DFT results

Crystal, Symmetry, System, experiment, Theory, Remark, Result
Mn5Ga, Cmmm, -, -, "r²SCAN+DMFT at 600 K with a fixed double counting, paramagnetic", -, PM-state E_gap (DMFT) 0.0 eV; max. local √⟨m_z²⟩ (DMFT) 3.43 μ_B; largest screened local moment along one axis from paramagnetic DMFT 3.10 μ_B
Br₄K₂Mg, Cmmm, -, -, DFT-HSE06, -, calculated direct band gap 5.15 eV
Ba₅O₁₄V₅, P3̄m1, -, -, DFT-r2SCAN, -, ΔE_f -2.98 eV atom⁻¹
CoC₆O₂N₆H₈, C2/m, -, -, the RPA on the spins' coupling (on r²SCAN+U's orbitals), too small to rank the orders, E_AFM − E_FM (RPA) 0.0 meV per magnetic atom
tau-AlMn, P4/mmm, -, "AlMn (τ (L1_0), P4/mmm): density = 5.2 g/cm³", DFT-r2SCAN, -, ρ_calc 4.90 g/cm^3; E_hull (compound itself excluded from the hull) -66 meV atom⁻¹; cohesive energy E_c 3.73 eV atom⁻¹; DOS at the Fermi level 0.36 per eV per atom
tetragonal Fe3B, I-4, (100) surface, -, DFT-r2SCAN, -, vacuum work function 4.26 eV
BaP₂Pd₃, C2/m, -, -, DFT-r2SCAN, -, magnetic moment 0.00 μB per atom
BaF₇Mo, P2₁/c, -, -, r²SCAN+U, -, calculated direct band gap 1.82 eV
MgO, Fm3̄m, -, "density = 3.583 g/cm³ (periclase), cohesive energy = 998.5 kJ/mol (standard enthalpy of atomisation)", r²SCAN+rVV10, -, ρ_calc 3.62 g/cm^3; E_hull (compound itself excluded from the hull) -1578 meV atom⁻¹; cohesive energy E_c 5.36 eV atom⁻¹
Cu₂HgS₄Si, Pmn2₁, -, -, DFT-r2SCAN, -, compression modulus 79 GPa
L12 Fe₃Ge, -, (221) facet, -, DFT-r2SCAN, -, vacuum work function 4.30 eV
S₂Y, P2₁/c, -, S2Y (phase not stated): density = 4.35 g/cm³ (x-ray), r²SCANh, -, calculated direct band gap 2.07 eV; calculated fundamental gap including spin–orbit effects 1.21 eV; ρ_calc 4.20 g/cm^3; E_hull (compound itself excluded from the hull) 22 meV atom⁻¹
Al₄BaS₇, Pmn2₁, (210) facet, -, DFT-r2SCAN, -, surface energy γ 0.62 J m⁻²
B₈Mn₃Mo₃, Pmm2, (112) facet, -, DFT-r2SCAN, -, surface energy γ 2.12 J m⁻²
RbAsO2, Pbcm, (100) surface, -, r²SCAN+rVV10, -, surface energy γ 0.16 J m⁻²
Co₇Fe, Fm3̄m, (331) facet, -, DFT-r2SCAN, -, surface energy γ 2.74 J m⁻²
CaMgS₂, R3̄m, (101̄4) facet, -, DFT-r2SCAN, -, ionization potential 5.29 eV
α-MnO₂, -, (210) facet, -, r²SCAN+U, -, surface energy γ 1.10 J m⁻²
PW, I4₁md, -, PW (Pnma): volume = 14.39 Å³/atom (diffraction), DFT-r2SCAN, -, atomic volume 14.5 Å³/atom
Ni₂Rh, I4/mmm, -, -, DFT-r2SCAN, -, magnetic moment 0.85 μB per atom
AsSSi, P1̄, -, -, r²SCAN+rVV10, -, ρ_calc 3.22 g/cm^3; E_hull (compound itself excluded from the hull) 67 meV atom⁻¹; cohesive energy E_c 4.01 eV atom⁻¹
double perovskite CuO₆Sr₂Te, -, -, volume = 12.49 Å³/atom (diffraction), r²SCAN+U+rVV10, -, atomic volume 12.4 Å³/atom
Ir2Si3, R-3c, -, -, DFT-r2SCAN, -, magnetic moment 0.00 μB per atom
As₂Cu₁₂S₁₆SnV, I4̄2m, -, -, DFT-r2SCAN, -, modulus of rigidity (G) 29 GPa; elastic modulus (E) 79 GPa